In experiments on FePt (tetraferroplatinum, P4/mmm), the density is 15.07 g/cm³. Calculations on FePt (Pm-3m, No. 221) with PBE (remark: not the ground state) yield a D_calc of 14.60 g/cc, a mean nearest-neighbour distance of 2.646 Å, a lattice constant a of 3.056 Å and a Pt-site bond length averaged over the 8 nearest neighbours of 2.646 Å.

With rev-vdW-DF2, we obtain for C15 HfZn2 an electronic DOS in a window of about ±0.2 eV centered on the Fermi energy of 1.165 states/eV per atom.

In the lab, PbSnO3 (Fd-3m) shows a volume of 15.39 Å³/atom (diffraction). With PBEsol, we obtain for lead metastannate (I4/m, No. 87) a volume per atom of 17.0 Å³/atom.

With PBE0, we obtain for ordered PbHf0.5Ti0.5O3 (P4mm, No. 99) (+1% uniaxial strain parallel to [001]) a calculated smallest valence-to-conduction band gap at the same k-point of 4.691 eV.

With PET-OMat-S (machine-learned potential), we obtain for ClCs2PRb2 (R-3m, No. 166) a G_VRH of 4.78 GPa, a modulus of elasticity (Hill average) of 12.24 GPa, a C11 of 18.04 GPa, a C12 of 7.59 GPa, a C13 of 5.95 GPa and a C33 of 11.53 GPa.

Calculations on Ti4TaN5 (Immm) with PBEsol yield a volume per atom of 9.6 Å³/atom.

With PBE+D3(BJ), we obtain for TaMoP2Cl2 (P-6m2) (at 4 GPa) a volumetric strain of -5.270 %.

Calculations on copper tantalum selenide (P-43m, No. 215) with PBE yield a volume per atom of 23.7 Å³/atom.

In the lab, unstrained SnO2 (rutile, P42/mnm) shows a highest zone-centre phonon of 782 cm⁻¹ (single crystal, B2g, Raman active). Calculations on tin(IV) oxide (P42/mnm, No. 136) (lattice parameters set to RuO2 values) with LDA (remark: without LO-TO splitting) yield a maximum zone-center phonon frequency (no LO-TO splitting) of 997 1/cm.

Calculations on Fe4PtNi3 (P4/mmm) (+4.5% shear strain between [001] and [110]) with EAM (force field) yield a strain energy of 7.011 meV atom⁻¹ and a shear stress component of 4.332 GPa.

With r²SCAN, we obtain for AgCu3O2 (R-3m, No. 166) a calculated smallest valence-to-conduction band gap at the same k-point of 0.972 eV.

Calculations on ordered Cd0.5Hg0.5ClBr (P21/m, No. 11) (P21/m ordering, 0% unlike pairs) with r²SCAN yield a calculated energy gap of 2.34 eV.